Calculated properties

When beta-Au2CuAl is calculated with r²SCAN, the integrated solar absorptance A_sol of an optically flat surface is 22 %, the plasmonic FOM (−Re ε/Im ε) at 633 nm is 1.64, the optical reflectivity at a wavelength of 633 nm is 74 %, the light transmittance τv of a layer of thickness 10 nm under daylight illumination is 39 %, the reflectance contrast between polarisations at 633 nm is 0 points and the plasma frequency anisotropy ωp,mid/ωp,max along the principal axes is 1.
When Ti3AsSe3 in P63/m, No. 176 is calculated with r²SCAN, the square root of the Fermi-surface average of v_F² is 2.11 10⁵ m/s and the maximum-to-minimum plasma frequency ratio is 1.52.
When BaIn2Te4 in I-4 is calculated with r2SCAN+rVV10, the hole effective mass in the heaviest direction is 1.22 m0, the VB1–VB2 splitting at the VBM is 0.44 eV, the smallest splitting between the lowest and next conduction bands near the conduction band minimum is 1.29 eV and the smallest energy separation to the next band among states near the valence band maximum is 0.34 eV.
When Sc2PdPt in P4/mmm, No. 123 is calculated with r²SCAN, the heat of formation is -1.11 eV per atom.
We ran r²SCAN on LiMgPdSi in F-43m and found that its density is 4.82 g/cm^3, its cohesive energy of the solid is 3.46 eV per atom and its DOS(EF) is 0.288 per eV per atom.
We ran HSE06+D3 on P4S in Amm2, No. 38 and found that its calculated band gap is 2.01 eV.
We ran r²SCAN on LiZn7 in Fm-3m and found that its density is 6.86 g/cm^3, its energy relative to competing phases is 70 meV atom⁻¹, its cohesive energy of the solid is 1.52 eV per atom and its DOS(EF) is 0.25 per eV per atom.
We ran HSE on Be2ThTe4 in Cccm, No. 66 and found that its calculated smallest direct band-gap energy Eg,dir is 1.21 eV.
When NbO2Cl in P21/m, No. 11 is calculated with r2SCAN+rVV10 (remark: without LO-TO splitting), the top zone-centre optical mode is 833 cm-1.
We ran r2SCAN+rVV10 on paraelectric SbSI in Pnma and found that its volume is 30.1 A^3/atom. Measurements on it find a volume of 29.49 Å³/atom (diffraction).
We ran r²SCAN on CaPtH2 in P4/mmm, No. 123 and found that its calculated band gap is 0.00 eV.
We ran HSE on wurtz-stannite Li2CdGeS4 and found that its calculated band gap is 3.46 eV. In experiments on Li2CdGeS4 (Pmn21), the band gap is 3.1 eV (powder, diffuse reflectance).
We ran r2SCAN+rVV10 on Li2CaTeI2 in R3m, No. 160 and found that its volume is 32.3 A^3/atom.
We ran HSE on LiSbS2 in P4/mmm, No. 123 and found that its net magnetization is 0.00 Bohr magnetons per atom.
We ran r2SCAN, from the optical spectrum on Ba2PdAl7 in P4mm, No. 99 and found that its Drude plasma frequency is 4.12 eV.
We ran r2SCAN+rVV10 on GeTe3I2 in P-3m1, No. 164 and found that its volume is 35.1 A^3/atom.